Calculated properties

Q: What does DFT (PBEsol) give for MgCd2PAs (space group P3m1) (+3.6% uniaxial strain along [11-20]) (remark: without LO-TO splitting)?
A: The top optical phonon is 230 cm⁻¹.

Q: What does MACE-MPA-0 (machine-learned potential) give for O6 Pb2 Sc1 Ta1 (space group Amm2) (remark: without LO-TO splitting)?
A: The top optical phonon is 710 cm⁻¹.
When O6 Pb2 Sc1 Ta1 (Fm-3m) is measured, the highest zone-centre phonon is 823 cm⁻¹ (single crystal, Raman scattering).

Task: estimate the DFT (PBEsol) result for Br4 Cd3 F2 (space group I4/mmm) (+1.6% (001) biaxial strain) (remark: without LO-TO splitting).
Answer: top optical phonon 484 cm⁻¹

Q: What does PET-OMAD-S (machine-learned potential) give for H1 Sn1 (space group P42/mmc) (remark: doubtful: it relaxed to a cell whose proportions differ from the given one's by over 8%; without LO-TO splitting)?
A: The top optical phonon is 961 cm⁻¹.

Task: estimate the DFT-LDA result for As1 Ga1 In2 Sb2 (space group P3m1) (at 4.5 GPa) (remark: without LO-TO splitting).
Answer: top optical phonon 239 cm⁻¹

Task: estimate the PET-MAD-S 1.6 (machine-learned potential) result for ordered Sn0.25Si0.25Ge0.5 (space group I-42d) (-3% (001) biaxial strain) (remark: without LO-TO splitting).
Answer: top optical phonon 406 cm⁻¹

Task: estimate the CHGNet 0.3.0 (machine-learned potential) result for Ir1 Ru1 (space group P-6m2) (remark: without LO-TO splitting).
Answer: top optical phonon 148 cm⁻¹

Q: What does DFT (PBE) give for Al1 B2 (space group P6/mmm) (-4.5% (0001) biaxial strain, out-of-plane dimension fixed) (remark: without LO-TO splitting)?
A: The top optical phonon is 1159 cm⁻¹.
In experiments on unstrained Al1 B2 (hexagonal Al1 B2-type, P6/mmm), the highest zone-centre phonon is 980 cm⁻¹ (Raman scattering).

Q: What does DFT (PBE) give for NaLuS2 (space group R-3m) (remark: without LO-TO splitting)?
A: The top optical phonon is 278 cm⁻¹.

Q: What does DFT (PBEsol) give for Ni2MgGe (space group Fm-3m) (remark: without LO-TO splitting)?
A: The top optical phonon is 331 cm⁻¹.

Q: What does PET-MAD-S 1.6+D3(BJ) (machine-learned potential) give for Al4 N8 Sc3 Y1 (space group R-3m) (remark: without LO-TO splitting)?
A: The top optical phonon is 762 cm⁻¹.

Q: What does rigid-ion Morse (force field) give for Al1 O3 Sc1 (space group C2/m) (remark: without LO-TO splitting)?
A: The top optical phonon is 838 cm⁻¹.

Task: estimate the SevenNet-l3i5 (machine-learned potential) result for B6 La1 (space group Pm-3m) (remark: without LO-TO splitting).
Answer: top optical phonon 1254 cm⁻¹
Experimentally, B6 La1 (Pm-3m) has a highest zone-centre phonon of 1258 cm⁻¹ (A1g, highest Raman-active mode, Raman scattering).

Q: What does PBE+D3(BJ) give for B1 Li1 Se2 (space group R3m) (remark: without LO-TO splitting)?
A: The top optical phonon is 793 cm⁻¹.

Q: What does DFT (PBE) give for Ru1 Te2 (space group Pa-3) (+2% (001) biaxial strain) (remark: without LO-TO splitting)?
A: The top optical phonon is 215 cm⁻¹.
Experimentally, unstrained Ru1 Te2 (Pa-3) has a highest zone-centre phonon of 247 cm⁻¹ (single crystal, 80 K, far-infrared reflectance peak).

Task: estimate the DFT (PBEsol) result for ordered Nb0.5Ta0.5C (space group P4/mmm) (with the lattice vectors of HfTaC2) (remark: without LO-TO splitting).
Answer: top optical phonon 570 cm⁻¹

Task: estimate the DFT (PBEsol) result for anatase TiO2 (space group I41/amd) (+2.4% uniaxial strain along [001], other dimensions held) (remark: without LO-TO splitting).
Answer: top optical phonon 609 cm⁻¹
Experimentally, unstrained TiO2 (anatase, I41/amd) has a highest zone-centre phonon of 639 cm⁻¹ (powder, Raman).

Task: estimate the DFT (PBEsol) result for sulvanite-type Cu3TaSe4 (space group P-43m) (+1.6% [111] uniaxial strain) (remark: without LO-TO splitting).
Answer: top optical phonon 279 cm⁻¹

Task: estimate the PET-MAD-S 1.6 (machine-learned potential) result for Cl6 Cs1 Rb1 Sb1 Tl1 (space group F-43m) (remark: without LO-TO splitting).
Answer: top optical phonon 262 cm⁻¹

Task: estimate the DFT (PBE) result for Cs2 F6 Mo1 Na1 (space group Fm-3m) (+2.4% (111) biaxial strain) (remark: without LO-TO splitting).
Answer: top optical phonon 471 cm⁻¹

Task: estimate the SevenNet-0+D3(BJ) (machine-learned potential) result for MgB2Cl8 (space group P-3m1) (remark: without LO-TO splitting).
Answer: top optical phonon 748 cm⁻¹

Q: What does GFN1-xTB (tight binding) give for Sn5GeSi2 (space group Cm) (remark: without LO-TO splitting)?
A: The top optical phonon is 348 cm⁻¹.

Q: What does PET-OMat-S+D3(BJ) (machine-learned potential) give for PbZnI4 (space group P3m1) (remark: without LO-TO splitting)?
A: The top optical phonon is 155 cm⁻¹.

Q: What does PET-OMat-S (machine-learned potential) give for CsCl-type MgPd (space group Pm-3m) (remark: without LO-TO splitting)?
A: The top optical phonon is 234 cm⁻¹.